DFT results

| compound | space group | system | experimental value | functional | remark | result |
|---|---|---|---|---|---|---|
| Co-Pt-Ni compound Co₃Pt₃Ni₂ | Pmm2 | - | - | PBEsol | - | magnetic moment 0.95 μB/atom |
| sodium hydride (NaH) | Fm3̄m | +2% (001) biaxial strain | unstrained NaH (Fm-3m): highest zone-centre phonon 500.3 cm⁻¹ (powder, zone-centre TO phonon) | PBE | without LO-TO splitting | highest Γ-point phonon frequency 541 cm-1 |
| ZrSSe | - | 2D form | - | PBEsol | doubtful | VBM depth below vacuum 5.80 eV |
| Mg₂SSe | P4/mmm | +1.5% strain along [110], no Poisson relaxation | - | MACE-MPA-0 (machine-learned potential) | - | lowest zone-centre optic mode frequency (negative when imaginary) 80.07 cm-1 |
| zuktamrurite (iron diphosphide) | - | (001) plane strained biaxially by +4.5%, remaining dimensions unchanged | - | LDA | - | total energy per atom referenced to zero strain 80.58 meV atom⁻¹; ⟨σ_∥⟩ (tension positive) 21.31 GPa |
| Li₄NbCu₃O₈ (lithium niobium copper oxide) | C2/m | +3% (001) biaxial strain | - | PBEsol | doubtful | magnetic moment 0.18 μB/atom |
| B₂PN | P4̄m2 | - | - | PET-OMAD-S (machine-learned potential) | - | volume per atom 8.7 A^3/atom |
| Mg₅Se₂Te₃ | I4̄m2 | - | - | PET-OMAD-S+D3(BJ) (machine-learned potential) | - | volume per atom 29.2 A^3/atom |
| Ag-Cu-Al compound Ag₈Cu₇Al | P3m1 | - | - | PET-OMat-S (machine-learned potential) | - | lowest zone-centre optic mode frequency (negative when imaginary) 15.95 cm-1 |
| TiVO₄ (titanium vanadium oxide) | Cmmm | -3% strain along [001], no Poisson relaxation | - | SevenNet-l3i5 (machine-learned potential) | - | total energy per atom referenced to zero strain 11.72 meV atom⁻¹; uniaxial stress σ (positive in tension) -12.22 GPa |
| MgB2I8 | P-3m1 | - | - | PBE0@PBE | - | calculated E_gap 2.35 eV |
| FeIn2S4 | Fd-3m | +3.6% uniaxial strain along [001] | - | PBEsol | - | magnetic moment 0.57 μB/atom |